According to r²SCAN+rVV10, the (013) RuFeEr surface [Imma] has a workfunction of 3.68 eV.
At the r2SCAN level, the (331) GaNbOs2 surface [Fm-3m] shows a workfunction of 4.50 eV.
At the r2SCAN level, the (111) surface of Ti2WB2 [P4/mbm] shows a specific surface energy of 3.27 J/m².
At the r2SCAN level, Ti6N5 [C2/m] shows a bulk modulus B of 259 GPa.
According to r²SCAN (on a learned potential's structures, which DFT didn't relax again where its forces were small, with any size correction from that potential's own relaxations), V2BaO6 [C222] (remark: here with no correction for the supercell's size) has an E_m (Cu_i, lowest-barrier path) of 0.53 eV.
At the r2SCAN level, the (20-21) TaScN2 surface [P63/mmc] shows a specific surface energy of 2.51 J/m².
According to r2SCAN, the (010) NbSb2 surface [C2/m] has a r²SCAN adsorption energy E_ads of molecularly adsorbed H2 of -0.47 eV.
According to r2SCAN, the (0001) NiCoSi4 surface [R-3m] has a r²SCAN adsorption energy E_ads of molecularly adsorbed H2S of -0.16 eV.
At the r²SCAN+rVV10 level, the (100) ordered Mg0.75Cd0.25Se surface [Pmn21] shows a specific surface energy of 0.56 J/m².
At the r²SCAN+rVV10 level, Li3Ba2TaN4 [C2/c] shows a modulus of elasticity in shear of 36 GPa and a Young's modulus E of 91 GPa.
At the HSE06 level, Ti8La8Sb7PO48 [P312] shows an enthalpy of formation of -2.73 eV atom⁻¹.
At the HSE06 level, As16S17 [P2] shows a calculated min. direct gap of 2.31 eV.
At the r2SCAN level, the (010) AlCdSbS surface [Pca21] shows a specific surface energy of 0.29 J/m².
At the an optimally tuned hybrid with spin-orbit coupling level, Ruddlesden-Popper TiSr2O4 [I4/mmm] shows a calculated energy gap of 4.10 eV. In the lab, it shows a band gap of 3.33 eV (Ruddlesden-Popper n=1 layered perovskite, tetragonal, powder, UV-Vis diffuse reflectance).
At the r²SCANh level, Mg2Sn2(SO4)5(SeO4) [P1] shows a calculated min. direct gap of 4.81 eV, a calculated electronic band gap E_g with SOC included of 4.80 eV, a ρ of 3.28 g/cm3 and an energy relative to competing phases of 7 meV atom⁻¹.
According to r2SCAN, the (001) η-Mn3N2 surface has a specific surface energy of 1.21 J/m².